Simulation summary

[PBEsol+DMFT] NbAu (space group Pmma), on the lattice of NbPt: largest persistent d-electron local moment in the paramagnet = 0.116 μ_B, maximum equal-time d-shell moment = 1.747 μ_B, mass enhancement m*/m = 1.117
[r²SCAN+SOC] hexagonal Ti₆InGa (space group P6̄m2, hexagonal): density of states within about 0.2 eV of the Fermi energy = 0.814 states/eV per atom
[r2SCAN] stannite-type CuMn2InSe4 (space group I-42m), -1.5% biaxial strain in the (001) plane: V/N = 24 A^3/atom
[PBEsol] hexagonal Ti₆SeO₅ (space group P6̄2m, hexagonal): E_form = -2.2 eV per atom
[LDA] cubic Ni₂AuAg (space group Fm3̄m, cubic): frequency of the lowest Γ-point optical mode (negative values denote imaginary frequencies) = 145.0 1/cm
[HSE06+D3(BJ)] orthorhombic AgSbS₂ (silver antimony sulfide) (space group Pnma, orthorhombic): shear sound speed (polycrystalline) = 1.256 km s⁻¹, elastic Debye temperature θD = 151.0 K
[LDA] tetragonal RbKMg₂Sb₂ (space group P4mm, tetragonal) (remark: doubtful: it includes the strain energy of another functional's geometry): E_form = -0.6 eV per atom
[PBEsol] tetragonal BaSrZnN₂ (space group I4mm, tetragonal): bulk elastic modulus = 64 GPa
[SCAN] Ba2MnTeO6 (space group Fm-3m) (remark: not the ground state): computed band-gap energy = 0.9 eV
[HISS+SOC] orthorhombic Cu₃TaS₂Te₂ (space group Cmm2, orthorhombic), +3% [010] uniaxial strain: computed smallest valence-to-conduction band gap at the same k-point = 2.743 eV
[DD-PBE0] hexagonal AuCuGa₂O₄ (space group P6̄m2, hexagonal): computed band-gap energy = 1.4 eV
[r²SCAN+rVV10] orthorhombic Y₂MnRe₃Al₄C₂ (space group Fmmm, orthorhombic): E_form = -0.3 eV per atom
[MS2] cubic MgZrPdAl (space group F4̄3m, cubic): density of states within about 0.2 eV of the Fermi energy = 0.433 states/eV per atom, mean Fermi velocity ⟨vF⟩ = 5.197 10⁵ m/s
[r2SCAN] CuZnIn (space group F-43m): computed band-gap energy = 0.0 eV
[HSE06] tetragonal SrLiZn (space group P4/nmm, tetragonal) (remark: doubtful: it relaxed to a cell whose proportions differ from the given one's by over 8%): density of states within about 0.2 eV of the Fermi energy = 0.683 states/eV per atom
[r2SCAN] trigonal Pt₃CuAl₂ (space group P3m1, trigonal), +3.6% biaxial strain parallel to (0001), zero out-of-plane strain: density of states within about 0.2 eV of the Fermi energy = 0.480 states/eV per atom, energy relative to the unstrained structure = 39.55 meV atom⁻¹, average in-plane stress (tensile positive) = 10.77 GPa
[LDA] CuScSn (space group P63mc): V/N = 18 A^3/atom
[PET-MAD-S 1.6 (machine-learned potential)] MgZn3STe3 (space group R3m): C44 = 18.20 GPa, Hill-averaged Poisson ratio = 0.307, longitudinal sound velocity vl (polycrystalline) = 3.976 km s⁻¹, shear sound speed (polycrystalline) = 2.098 km s⁻¹, elastic Debye temperature θD = 232.3 K
[MS1] hexagonal Hf₂TlN (space group P6₃/mmc, hexagonal): E_form = -1.0 eV per atom
[GAM] rhombohedral Mg₃Sc₂O₆ (space group R3m, rhombohedral): direction-averaged optical dielectric constant = 3.545, long-wavelength index of refraction (isotropic average) = 1.883, extraordinary minus ordinary refractive index = -0.073
[PBEsol+SOC] hexagonal MnGaO₃ (space group P6₃/mmc, hexagonal): density of states within about 0.2 eV of the Fermi energy = 0.253 states/eV per atom, max. atomic spin moment ms = 3.760 μ_B, maximum magnitude of the site-projected orbital moment = 0.016 μ_B
[PBEsol] monoclinic GeCu₂O₄ (space group C2/c, monoclinic), +2.4% [100] uniaxial strain: max. atomic spin moment ms = 0.563 μ_B, energy relative to the unstrained structure = 4.164 meV atom⁻¹, uniaxial stress (+ tensile, − compressive) = 5.141 GPa [expt.: unstrained GeCu2O4 (I41/amd): ordered moment 0.89 μB (for Cu, 2 K, neutron powder diffraction)]
[WC] orthorhombic Sc₂Ru₃Ga (space group Cmmm, orthorhombic), constrained to the Sc₂Ru₃Sn lattice: density of states within about 0.2 eV of the Fermi energy = 1.019 states/eV per atom
[PBEsol] trigonal Sc₄In₂CN (space group P3̄m1, trigonal): E_form = -0.9 eV per atom
[PBEsol] tetragonal AlHfTaO₆ (space group P4₂nm, tetragonal): static dielectric constant κ = 27
[r2SCAN] orthorhombic Be₂Cd₂SeTe₃ (space group Fmm2, orthorhombic): frequency of the lowest Γ-point optical mode (negative values denote imaginary frequencies) = 63.54 1/cm, average lattice thermal conductivity at 300 K = 6.766 W/m-K, average κL at 300 K (isotopically pure) = 6.973 W/m-K
[r2SCAN] rhombohedral LaCuGe₂ (space group R3̄m, rhombohedral): electron-phonon resistivity at 300 K = 50 uOhm cm
[MS-B86bl] trigonal Ta₂ZrWC₂ (space group P3m1, trigonal): E_form = -0.5 eV per atom
[SevenNet-0 (machine-learned potential)] NbRu4Al3 (space group Pmmm): bulk elastic modulus = 204 GPa
[r²SCAN-L] orthorhombic Ga₃Al₂AsSb₄ (space group Imm2, orthorhombic), +1.5% [010] uniaxial strain: energy relative to the unstrained structure = 2.363 meV atom⁻¹, uniaxial stress (+ tensile, − compressive) = 1.272 GPa
[PBEsol] orthorhombic Tl₃IBr₂ (space group Immm, orthorhombic): V/N = 37 A^3/atom
[PBEsol] monoclinic MoGeO₂ (space group C2/m, monoclinic) (remark: doubtful: it relaxed to a cell whose proportions differ from the given one's by over 8%): C13 = 46.25 GPa, C33 = 408.8 GPa, C44 = 48.29 GPa, Hill-averaged Poisson ratio = 0.278, longitudinal sound velocity vl (polycrystalline) = 6.156 km s⁻¹, shear sound speed (polycrystalline) = 3.413 km s⁻¹